formula & space group & system & theory & remark & result & lab value \\
\hline
Pt$_{3}$Co$_{3}$MoTi & P$\bar{4}$m2 & - & PBEsol & - & mean atomic volume 13 Å³ per atom & - \\
Ni$_{2}$Fe$_{3}$ & R$\bar{3}$m & - & r2SCAN & - & E$_{f}$ 0.0 eV/atom & - \\
Mo$_{8}$V & I4/mmm & +0.8% biaxial strain in the (001) plane & r2SCAN & - & mean atomic volume 16 Å³ per atom & - \\
LiBSe$_{2}$ & I$\bar{4}$2d & - & LDA & - & calculated energy gap 1.9 eV & - \\
MnRb$_{2}$Br$_{4}$ & I4/mmm & on the lattice of Rb2MnCl4 & LDA & - & DOS near E$_{F}$ (about ±0.2 eV) 0.131 states/eV per atom; spin polarization around the Fermi energy -42.87 %; largest atomic spin magnetic moment 3.962 μB & - \\
PdCaSi$_{2}$Ge & I4mm & - & GAM & doubtful: it relaxed to a cell whose proportions differ from the given one's by over 8% & DOS near E$_{F}$ (about ±0.2 eV) 0.270 states/eV per atom & - \\
Pd$_{4}$Ni$_{4}$PtFeV$_{2}$ & P1 & - & HSE06 & doubtful: the cell isn't fully relaxed & calculated energy gap 0.0 eV & - \\
AuKRbBr$_{4}$ & Pmmm & - & LDA & doubtful: it includes the strain energy of another functional's geometry & E$_{f}$ -1.3 eV/atom & - \\
GaAl2Se3 & C2/m & on the lattice of GaAl2Te3 & r2SCAN-L & - & calculated minimum direct energy gap 1.356 eV & - \\
ZnSnSe$_{2}$ & - & nanosheet, +2.4% biaxial strain in its plane & r2SCAN & - & mean NN distance 2.583 Å; z$_{max}$ − z$_{min}$ of the atomic positions 4.759 Å; minimum first-shell distance around Se 2.407 Å; distance from selenium to the furthest atom in its first coordination sphere 2.758 Å & - \\
Sc2Rh4PbAl & P4/mmm & - & r2SCAN & - & elastic modulus C$_{33}$ 232.4 GPa; elastic modulus C$_{44}$ 85.32 GPa; ν$_{H}$ 0.296; polycrystalline longitudinal elastic wave velocity v$_{l}$ 5.328 km s⁻¹; polycrystalline transverse sound velocity 2.869 km s⁻¹; elastic Debye temperature θ$_{D}$ 378.7 K & - \\
BeHg$_{3}$S$_{4}$ & Amm2 & - & PET-OMAD-S (machine-learned potential) & - & mean atomic volume 22 Å³ per atom & - \\
MoCrPt6 & P4/mmm & - & r2SCAN & - & DOS near E$_{F}$ (about ±0.2 eV) 0.774 states/eV per atom; spin polarization around the Fermi energy 48.38 %; largest atomic spin magnetic moment 3.543 μB & - \\
AuRh7 & Fm-3m & +2.4% uniaxial strain along [110], other dimensions held & GFN1-xTB (tight binding) & - & strain energy 7.241 meV per atom; uniaxial stress σ (positive in tension) 4.957 GPa & - \\
BeCd$_{3}$SeTe$_{3}$ & P3m1 & - & LDA & - & electron effective mass m* 0.08 m₀ & - \\
Ce2STeH2 & P-3m1 & - & SevenNet-l3i5 (machine-learned potential) & - & elastic modulus C$_{44}$ 41.25 GPa; ν$_{H}$ 0.288; polycrystalline longitudinal elastic wave velocity v$_{l}$ 4.255 km s⁻¹; polycrystalline transverse sound velocity 2.320 km s⁻¹; elastic Debye temperature θ$_{D}$ 289.3 K & - \\
Zn$_{3}$Hg$_{2}$MgTe$_{6}$ & P3m1 & -3.6% biaxial strain in the (10-10) plane, other dimensions held & r2SCAN & - & harmonic average of the effective mass of holes over crystal directions 0.251 m₀; strain energy 28.75 meV per atom; mean in-plane stress σ$_{∥}$ (positive = tensile) -4.283 GPa & - \\
CdHg3Zn3Te7 & R3m & +2.4% biaxial strain in the (0001) plane & r2SCAN & - & (0001) out-of-plane strain -1.622 % & - \\
Co$_{6}$Hf$_{4}$Mg$_{3}$Ca & Pm & - & r2SCAN & - & mean atomic volume 16 Å³ per atom & - \\
FeCoPtNi & Pmmm & - & PBEsol & - & DOS near E$_{F}$ (about ±0.2 eV) 0.741 states/eV per atom; average electron speed at the Fermi level 3.344 10⁵ m/s; spin polarization around the Fermi energy -40.66 %; largest atomic spin magnetic moment 2.844 μB; MAE per atom (> 0 for easy axis) 0.571 meV per atom; magneto-crystalline anisotropy energy (MAE) per volume (positive values favour an easy axis) 7.683 MJ/m³ & - \\
CuMnY$_{2}$Si$_{4}$ & Amm2 & - & PBEsol & - & magnetic moment per atom 0.2 Bohr magnetons per atom & - \\
HgMgGe$_{2}$P$_{4}$ & I$\bar{4}$ & - & HSE06 & - & mean atomic volume 22 Å³ per atom & - \\
Sc2FeVO6 & R3 & -2.4% biaxial strain in the (0001) plane & PBEsol & doubtful & calculated energy gap 0.0 eV & - \\
TiOCl & Pmmn & -2.25% uniaxial strain along [010] & r2SCAN+rVV10 & - & calculated energy gap 0.0 eV & unstrained TiOCl (Pmmn): optical gap 2.0 eV (at an unstated temperature, by optical spectroscopy) \\
Rb3Ni2F9 & P63/mmc & - & r2SCAN & - & largest atomic spin magnetic moment 1.010 μB & - \\
PdCo$_{5}$Fe & R3m & - & EAM (force field) & - & modulus of rigidity (Hill average) 54.53 GPa; polycrystalline Young's modulus (Hill) 147.6 GPa; elastic modulus C$_{11}$ 263.6 GPa; elastic modulus C$_{12}$ 127.8 GPa; elastic modulus C$_{13}$ 108.0 GPa; elastic modulus C$_{33}$ 295.0 GPa & - \\
Al$_{6}$CuCo$_{5}$ & Cmmm & - & PBEsol & - & mean atomic volume 12 Å³ per atom & - \\
AgPt$_{4}$Mg & F$\bar{4}$3m & - & HSE06 & - & mean atomic volume 17 Å³ per atom & - \\
langasite Ba$_{3}$Fe$_{3}$Si$_{2}$TaO$_{14}$ & - & spins parallel & HSE06 & - & calculated energy gap 3.7 eV & - \\
Al$_{10}$MgO$_{16}$ & R3m & -0.8% uniaxial strain along [1-100] & r2SCAN & - & strain energy 0.674 meV per atom; uniaxial stress σ (positive in tension) -2.710 GPa & - \\
Na$_{2}$CsAsSe$_{4}$ & I$\bar{4}$2m & on the lattice of CsNa2SbSe4 & PBEsol & - & elastic modulus C$_{33}$ 19.89 GPa; elastic modulus C$_{44}$ 6.14 GPa; ν$_{H}$ 0.289; polycrystalline longitudinal elastic wave velocity v$_{l}$ 2.655 km s⁻¹; polycrystalline transverse sound velocity 1.447 km s⁻¹; elastic Debye temperature θ$_{D}$ 150.0 K & - \\
Ga3Al2P4Sb & Imm2 & - & r2SCAN & - & E$_{f}$ -0.5 eV/atom & - \\